Calculated properties

| Formula | Space group | Case | Functional | Remark | Result | experiment |
|---|---|---|---|---|---|---|
| indium(II) telluride (InTe) | - | free-standing 2D crystal, 2L, parallel orientation, Te eclipsing Te | r²SCAN | - | CBM depth below vacuum 3.88 eV | - |
| Hf4CN | I-4m2, No. 119 | - | LDA | - | average DOS within approximately ±0.4 eV of the Fermi level 0.459 states/eV per atom | - |
| CoNiAg2Cu4 | P4/mmm | 1 + 1 superlattice | PBEsol | not the ground state | volume 12.5 Å^3/atom | - |
| SnBiSbTe4 | - | free-standing 2D crystal, two monolayers in the same orientation, tellurium above bismuth | LDA | doubtful | CBM depth below vacuum 4.55 eV | - |
| ordered ZrS1.5Te0.5 | C2, No. 5 | - | PBE0@PBE | - | calculated E_gap 2.91 eV | - |
| indium(II) sulfide (InS) | - | free-standing 2D crystal, two monolayers in the same orientation, sulfur above indium | HSE06@PBE | - | CBM depth below vacuum 4.43 eV | - |
| CsSnClBr2 | Pmmm, No. 47 | - | r²SCAN | doubtful | conduction-band effective mass 0.98 m_e | - |
| ScInGaAlO6 | R3, No. 146 | periodic 1/1 multilayer | PBE | - | volume 10.8 Å^3/atom | - |
| TiWC | P3m1, No. 156 | - | BLYP | - | average DOS within approximately ±0.4 eV of the Fermi level 0.454 states/eV per atom | - |
| wurtzite aluminium arsenide | P63mc, No. 186 | - | rev-vdW-DF2 | - | volume 23.5 Å^3/atom | AlAs (F-43m): volume 22.67 Å³/atom (diffraction) |
| Pb2BiTaO6 | Amm2, No. 38 | - | PBEsol | - | enthalpy of formation -1.69 eV per atom | - |
| K2PtC2 | P-3m1, No. 164 | - | rSCAN | - | conduction-band effective mass 0.25 m_e | - |
| ordered WS1.5Te0.5 | P3m1, No. 156 | - | rev-vdW-DF2 | - | enthalpy of formation -0.68 eV per atom | - |
| CoCuAl | P3m1, No. 156 | - | SCAN | - | average DOS within approximately ±0.4 eV of the Fermi level 0.450 states/eV per atom; spin polarisation in the vicinity of the Fermi level -19.58 %; highest spin magnetic moment among all atomic sites 1.564 μB | - |
| ordered Cd0.5Hg0.5Te | P2, No. 3 | periodic 1/1 multilayer | HSE06@PBE | - | calculated E_gap 0.46 eV | - |
| CoPdNi2Ge2Si2 | Pmm2 | 1 + 1 superlattice | LDA | - | calculated E_gap 0.00 eV | - |